PBEsol run on rock-salt tin(II) selenide (space group Fm-3m, cubic) finished: V/N = 26 A^3/atom [observed: volume 27.27 Å³/atom (diffraction)]
SevenNet-0 (machine-learned potential) run on Li2GeS3 (lithium metathiogermanate) (space group Cc, monoclinic) finished: bulk modulus B = 27 GPa
PET-OMat-S (machine-learned potential) run on ZrMoC2 (zirconium molybdenum carbide) (space group R-3m, rhombohedral) finished: V/N = 12 A^3/atom
PBE run on SiO2 (silicon dioxide) (space group Cc, monoclinic), +3% uniaxial deformation along [010], cell otherwise fixed finished: CBM effective mass = 0.56 m_e [observed: SiO2 (amorphous): electron mass 0.5 m_e (film, tunnelling effective mass, thermally grown thin oxide, Fowler-Nordheim tunnelling)]
PET-OMat-S (machine-learned potential) run on ZnSnN2 (zinc tin nitride) (space group Cm, monoclinic) finished: relative energy E_rel (reference: Pna21 ordering) = 101.1 meV per atom
LDA run on Ge8Si7C (space group Cm, monoclinic) finished: V/N = 19 A^3/atom
PBEsol run on ScAl3O6 (scandium aluminum oxide) (space group R3, rhombohedral) finished: heat of formation = -3.2 eV/atom
LDA (VWN) run on W-Re compound WRe2 (space group Fmmm, orthorhombic) finished: electronic density of states near the Fermi level (within about 0.2 eV) = 0.915 states/eV per atom, average Fermi velocity = 6.743 10⁵ m/s